{"formula": "ordered Ti0.5Hf0.5C", "sg": "P4/mmm", "xc": "PET-OMat-S (machine-learned potential)", "wavenumber of the lowest-lying optical phonon at the Brillouin zone centre (negative if imaginary) [cm^-1]": 213.4}
{"formula": "GaSb-I", "case": "at 3 GPa", "xc": "DFT-LDA", "remark": "doubtful", "average electron effective mass [mₑ]": 0.03, "experiment": "GaSb (cubic (Td), F-43m) at ambient pressure: electron mass 0.042 m_e (single crystal)"}
{"formula": "rock-salt MgS", "sg": "Fm-3m", "case": "+3% uniaxial strain along [001]", "xc": "r2SCAN meta-GGA", "theoretical E_g^dir [eV]": 4.427}
{"formula": "Al1 Nb1 Rh1 Ru1", "sg": "P4mm", "xc": "PET-OMat-S (machine-learned potential)", "wavenumber of the lowest-lying optical phonon at the Brillouin zone centre (negative if imaginary) [cm^-1]": 125.2}
{"formula": "ordered CuBr0.25Cl0.75", "sg": "P-43m", "xc": "DFT (PBEsol)", "average electron effective mass [mₑ]": 0.18}
{"formula": "3C-BaRuO3", "xc": "DFT (PBEsol)", "volume [Å3/atom]": 12.5, "experiment": "BaRuO3 (R-3m): volume 13.78 Å³/atom (diffraction)"}
{"formula": "Al1 Cu3 O6 Rh2", "sg": "C2/m", "xc": "DFT (PBEsol)", "v_t (polycrystal) [km s⁻¹]": 2.898, "θ_D^el [K]": 437.1}
{"formula": "zinc-blende AlP", "sg": "F-43m", "case": "-1% uniaxial strain along [111]", "xc": "DFT (PBEsol)", "isotropic shear modulus μ (Hill approximation) [GPa]": 46.03, "Young's modulus (Voigt–Reuss–Hill average) [GPa]": 117.7, "E_strain [meV atom⁻¹]": 0.943, "uniaxial stress σ (positive in tension) [GPa]": -1.463, "Poisson's ratio (Hill)": 0.278}